r²SCAN+rVV10 gives CoFeS<sub>4</sub> (space group P2<sub>1</sub>/c, #14) a volume of 14 Å³ per atom.
DFT-r2SCAN predicts that Cs<sub>2</sub>RbBiF<sub>6</sub> (space group R3, #146) has a volume of 24 Å³ per atom. Experimentally, Cs2RbBiF6 (Fm-3m) has a volume of 22.96 Å³/atom (diffraction).
DFT-r2SCAN predicts that Ac<sub>2</sub>MgSiO<sub>6</sub> (space group Cmc2<sub>1</sub>, #36) has a volume of 15 Å³ per atom.
DFT-r2SCAN gives Cs<sub>3</sub>GaPb<sub>4</sub> (space group Cmcm, #63) a volume of 49 Å³ per atom.
r²SCAN+U gives nickel oxyhydroxide (space group P2<sub>1</sub>, #4) a volume of 8 Å³ per atom.
r²SCAN+U gives Mn<sub>2</sub>As<sub>2</sub>O<sub>5</sub> (space group C2, #5) a volume of 17 Å³ per atom.
DFT-PBE gives Mn<sub>4</sub>Fe<sub>2</sub>As<sub>3</sub> (space group Amm2, #38) a volume of 13 Å³ per atom.
r²SCAN+rVV10 predicts that NaAlSe<sub>2</sub> (space group I-4, #82) (ISPIN = 1) has a volume of 27 Å³ per atom. Measurements on NaAlSe2 (C2/c) find a volume of 24.88 Å³/atom (diffraction).
r²SCAN+rVV10 gives Th<sub>2</sub>AsN<sub>2</sub> (space group P-3m1, #164) a volume of 21 Å³ per atom.
r²SCAN+U predicts that Cu<sub>2</sub>CrVO<sub>4</sub> (space group P2/m, #10) has a volume of 11 Å³ per atom.
DFT-PBE predicts that GdRh (space group Pm-3m, #221) has a volume of 21 Å³ per atom. When it is measured, the volume is 20.27 Å³/atom (diffraction).
DFT-r2SCAN predicts that Ca<sub>2</sub>Fe<sub>2</sub>Si<sub>2</sub>N (space group C2/m, #12) has a volume of 16 Å³ per atom.
DFT-r2SCAN predicts that CsCuF<sub>6</sub> (space group R-3m, #166) has a volume of 17 Å³ per atom.
r²SCAN+U gives BaMnSi<sub>2</sub>O<sub>6</sub> (space group Pmn2<sub>1</sub>, #31) a volume of 15 Å³ per atom.
DFT-PBE predicts that Hf<sub>3</sub>TaC<sub>4</sub> (space group Pm-3m, #221) has a volume of 12 Å³ per atom.
r²SCAN+rVV10 gives LuFeI (space group P-3m1) a volume of 25 Å³ per atom.
DFT-r2SCAN gives NaGaPb<sub>2</sub> (space group P2/m, #10) a volume of 27 Å³ per atom.
DFT-r2SCAN predicts that Eu2InN (space group R-3m) has a volume of 24 Å³ per atom.
r²SCAN+rVV10 predicts that Ta<sub>3</sub>As<sub>2</sub>Te<sub>2</sub> (space group R-3m, #166) has a volume of 21 Å³ per atom.
DFT-r2SCAN gives Li<sub>3</sub>LuAu<sub>2</sub>Ge<sub>2</sub> (space group P-4m2, #115) a volume of 16 Å³ per atom.
DFT-r2SCAN gives LuBi<sub>2</sub>O<sub>4</sub>Br (space group P4/mmm, #123) a volume of 17 Å³ per atom. As measured, LuBi2O4Br (P4/mmm) has a volume of 16.82 Å³/atom (diffraction).
DFT-r2SCAN gives Y(SeH)Se (space group P2<sub>1</sub>/m, #11) a volume of 22 Å³ per atom.
DFT-r2SCAN gives AgBiF<sub>4</sub> (space group I4<sub>1</sub>/amd, #141) a volume of 15 Å³ per atom.
r²SCAN+rVV10 gives thallium carbodiimide (space group C2/m, #12) a volume of 20 Å³ per atom.
DFT-PBE gives Sr<sub>3</sub>GeO (space group Pnma, #62) a volume of 26 Å³ per atom. Measurements on Sr3GeO (Pnma) find a volume of 25.73 Å³/atom (diffraction).
DFT-r2SCAN predicts that LaTa8N (space group P4/nmm) has a volume of 19 Å³ per atom.
HSEsol gives wurtzite cadmium sulfide (space group P6<sub>3</sub>mc, #186) a volume of 25 Å³ per atom. Measurements on it find a volume of 25.12 Å³/atom (diffraction).
DFT-HSE06 gives bismuth copper oxysulfide (space group P4/nmm, #129) a volume of 16 Å³ per atom.
r²SCAN+rVV10 predicts that cadmium oxalate (space group I4<sub>1</sub>/amd, #141) has a volume of 12 Å³ per atom. Measurements on CdC2O4 (P21/c) find a volume of 11.66 Å³/atom (293 K, diffraction).
HSEsol gives RbTaS3 (space group #186) a volume of 26 Å³ per atom.
r²SCAN+rVV10 gives SrCrSi<sub>2</sub>O<sub>6</sub> (space group P-1, #2) a volume of 13 Å³ per atom.
HSEsol gives Rb<sub>3</sub>Au<sub>3</sub>Sb<sub>2</sub> (space group R-3m, #166) a volume of 33 Å³ per atom. Experimentally, it has a volume of 32.49 Å³/atom (diffraction).